When ZrTi3NbN5 (space group I4mm) (-3% biaxial strain in the (001) plane) is calculated with DFT (PBE), the volume is 9.9 Å³/atom.
When GeSi3 (space group P3m1) (+3% biaxial strain in the (0001) plane) is calculated with DFT-LDA, the energy relative to the unstrained cell is 23.88 meV/atom and the mean in-plane stress, positive in tension is 5.953 GPa.
We ran PET-MAD-S 1.6 (machine-learned potential) on Li2HfWSe6 (space group R3) and found that its lowest optical phonon at the zone centre (negative if imaginary) is 43.33 cm⁻¹.
When Si3ZrO8 (space group Cmmm) is calculated with DFT (r2SCAN), the formation energy is -2.27 eV/atom.
We ran DFT (PBEsol) on CoCu3 (space group I4/mmm) and found that its Drude plasma energy (along c) is 5.823 eV, its resistivity times mean free path, ρλ (mean over directions) is 8.212 10⁻¹⁶ Ω m², its resistivity times mean free path, ρλ (in the basal plane) is 8.616 10⁻¹⁶ Ω m² and its resistivity times mean free path, ρλ (along c) is 7.506 10⁻¹⁶ Ω m².
We ran DFT (PBEsol) on hexagonal WSi2 (space group P6222) (-4.5% biaxial strain in the (0001) plane) and found that its volume is 12.6 Å³/atom. Experiment gives unstrained WSi2 (I4/mmm) a volume of 13.48 Å³/atom (diffraction).
When ordered Ge0.5Si0.5O2 (space group Cmmm) (+1.12% shear strain between [001] and [100]) is calculated with DFT (PBEsol), the lowest optical phonon at the zone centre (negative if imaginary) is 179.1 cm⁻¹.
When TaCrC2 (space group R-3m) is calculated with PET-OMat-S (machine-learned potential), the bulk modulus is 230 GPa.
We ran GFN1-xTB (tight binding) on ordered In0.5Al0.5P (space group P-4m2) (+0.5% biaxial strain in the (001) plane) and found that its volume is 23.8 Å³/atom.
When CsCl-type cobalt aluminide (on the lattice of CoFe) is calculated with EAM (force field), the longitudinal speed of sound in a polycrystal is 7.586 km/s, the transverse speed of sound in a polycrystal is 3.363 km/s and the elastic Debye temperature is 502.4 K. Measurements on unstrained CoAl (Pm-3m) find a Debye temperature of 630 K (calorimetric, adiabatic low-temperature calorimetry).
We ran SevenNet-0 (machine-learned potential) on MnO (manganese(II) oxide) (space group P42/mmc) (remark: not the ground state; without LO-TO splitting) and found that its highest zone-center phonon is 407 cm-1. In experiments on MnO (antiferromagnetic, rhombohedrally distorted rocksalt, Fm-3m), the highest zone-centre phonon is 292 cm⁻¹ (single crystal, 5 K, far-infrared reflectivity).
We ran revTPSS on CaIn2Si2 (space group P4mm) (remark: doubtful) and found that its density of states within about 0.2 eV of the Fermi level is 0.136 states/eV per atom.
We ran DFT (PBEsol) on Al2Te3 (space group Cc) (remark: doubtful) and found that its electron effective mass is 0.40 m_e.
We ran DFT (r2SCAN) on zinc-blende AlP (space group F-43m) and found that its Poisson's ratio (Hill average) is 0.260, its Vickers hardness (empirical estimate) is 7.870 GPa, its longitudinal speed of sound in a polycrystal is 8.269 km/s, its transverse speed of sound in a polycrystal is 4.711 km/s and its elastic Debye temperature is 569.7 K. Experimentally, AlP (F-43m) has a Knoop hardness of 500 kgf/mm² (zincblende, 300 K) and a Debye temperature of 687 K (300 K).
We ran DFT (PBEsol) on Zr6CN5 (space group P2/m) (+2.4% uniaxial strain along [100]) and found that its volume is 12.1 Å³/atom.
When Co6OF11 (space group Amm2) is calculated with PBE+U, the lattice constant a is 9.540 Å, the lattice constant b is 6.750 Å and the lattice constant c is 6.598 Å.
When TaNb3N4 (space group Imm2) (+1.2% biaxial strain in the (001) plane) is calculated with DFT (PBEsol), the density of states within about 0.2 eV of the Fermi level is 0.198 states/eV per atom, the energy relative to the unstrained cell is 6.366 meV/atom and the mean in-plane stress, positive in tension is 8.133 GPa.
When LiAgO (space group F-43m) is calculated with PBE+D3(BJ), the lowest optical phonon at the zone centre (negative if imaginary) is 102.6 cm⁻¹.
When MgZn3Cd2O6 (space group Cm) (-2% biaxial strain in the (100) plane) is calculated with DFT (PBE), the volume is 13.5 Å³/atom.
We ran LDA (VWN) on Zr3GeO8 (space group C2/m) and found that its hole mass (harmonic mean over directions) is 2.098 m_e.
When γ-silicon nitride is calculated with CHGNet 0.3.0 (machine-learned potential), the volume is 8.4 Å³/atom. In experiments on Si3N4 (P63/m), the volume is 10.42 Å³/atom (diffraction).
When Cu2PbO2 (space group C2/c) is calculated with PBE0, the calculated smallest direct gap is 2.555 eV. Experimentally, it has a band gap of 1.7 eV (powder, optical measurement).
When LaAg (space group Pm-3m) is calculated with DFT (r2SCAN), the volume is 27.7 Å³/atom. Experiment gives LaAg (Pm-3m) a volume of 26.58 Å³/atom (diffraction).
We ran PBE+U on Fe5AgF12 (space group Cmmm) and found that its largest spin moment on one atom is 4.070 μB.